Calculated properties

compound  symmetry  case  theory  remark  result  experiment
Fe1 Pd1 Sc1  Imma, no. 74  -  GGA-PBE  -  unit-cell edge length a 4.896 Å; lattice constant b 5.354 Å; c 7.381 Å; ρ_calc 7.112 g/cm^3; mean nearest-neighbour distance 2.653 Å  -
Heusler TiCo2Sn  Fm-3m, no. 225  -  GGA-PBEsol  doubtful  density of states within about 0.2 eV of the Fermi energy 0.346 states/eV per atom; DOS spin polarization near E_F 59.33 %  -
CuAu-ordered Ga2AsP  -  +2% biaxial strain in the (001) plane  GGA-PBEsol  -  computed energy band gap 0.69 eV  unstrained GaP0.5As0.5 (alloy, F-43m): band gap = 2.05 eV
Ag2 Au1 Ir1 Lu4  R-3m, no. 166  -3.6% uniaxial strain along [0001]  MACE-MPA-0 (machine-learned potential)  -  atomic volume 21.0 Å3/atom  -
SnSi5  Imm2  at 2 GPa  HSE06@PBE  -  computed minimum vertical band gap 1.059 eV  -
perovskite Ti3AlC  -  -  r²SCAN  -  minimum optical phonon frequency ω_min at the Γ point (imaginary modes negative) 222.0 cm-1  -
2H-SiGe  -  -  HSE  -  computed energy band gap 1.01 eV  Si0.5Ge0.5 (alloy, amorphous): optical gap = 1.45 eV (film, hydrogenated a-Si,Ge:H, about 50 at.% Ge, glow discharge, Tauc plot)
As4 S4 Se1 Te1  Imm2, no. 44  -3% uniaxial strain along [100]  r²SCAN+rVV10  -  computed minimum vertical band gap 1.661 eV  -
Co1 Sb9 Tb4  C2/m, no. 12  -  GGA-PBE  -  formation enthalpy -0.64 eV per atom  -
In7AlN6Sb2  Pm  -  GGA-PBEsol  -  density of states within about 0.4 eV of the Fermi energy 0.158 states/eV per atom  -
B2 NiTi  -  -  GGA-PBE  -  ρ_calc 6.484 g/cm^3; mean nearest-neighbour distance 2.607 Å; unit-cell edge length a 3.011 Å; average distance from the Ni site to its 8 nearest neighbors 2.607 Å  density = 6.5 g/cm³ (β), a = 3.007 Å (B2)
Mo1 O6 W1  P4/nmm, no. 129  -  PET-MAD-S 1.6 (machine-learned potential)  -  bulk modulus B_0 116 GPa  -
Pt1 Si2 Zr1  Pmn21, no. 31  +2.4% biaxial strain in the (010) plane  DFT-LDA  -  computed energy band gap 0.00 eV  -
Bi2 O1 Te2  -  2D form  GLLB-SC  -  computed energy band gap 1.46 eV  -
B1 TaC  -  -  GGA-PBEsol  -  atomic volume 10.9 Å3/atom  volume = 11.04 Å³/atom (diffraction)
F6 Rb2 Si1  Fm-3m, no. 225  +1% uniaxial strain along [111]  WC  -  atomic volume 16.8 Å3/atom  -
Ni1 O1  -  2D form  rigid-ion Morse (force field)  -  minimum optical phonon frequency ω_min at the Γ point (imaginary modes negative) 503.6 cm-1  -
Hg2STe  R3m  -  Stillinger-Weber (force field)  -  arithmetic mean of the Voigt and Reuss shear moduli 16.15 GPa; Young's modulus E in the Hill approximation 43.80 GPa; elastic constant C11 70.64 GPa; elastic constant C12 39.47 GPa; elastic constant C13 38.99 GPa; elastic constant C33 82.78 GPa  -
KCrS2  R-3m  -  GGA-PBE  -  computed energy band gap 1.21 eV  -
Hg1 Se1 Te3 Zn3  R3m, no. 160  -  GGA-PBEsol  -  ρ_calc 6.329 g/cm^3; mean nearest-neighbour distance 2.607 Å; unit-cell edge length a 4.293 Å; c 42.33 Å; average distance from the Zn site to its 4 nearest neighbors 2.611 Å  -
Ca2 O6 Si1 Ti1  P4/mmm, no. 123  +1% uniaxial strain along [110]  HSE  -  computed minimum vertical band gap 3.979 eV  -
InGa3O6  Cm  at 1.5 GPa  GGA-PBEsol  doubtful  harmonic mean of the directional hole effective masses 1.443 m_0  -
N3 Nb1 Ti2  Pmmm, no. 47  -  GGA-PBEsol  -  density of states within about 0.4 eV of the Fermi energy 0.424 states/eV per atom  -
Li2TaNbO6  R3  +1% biaxial strain in the (0001) plane  SevenNet-0 (machine-learned potential)  -  atomic volume 11.1 Å3/atom  -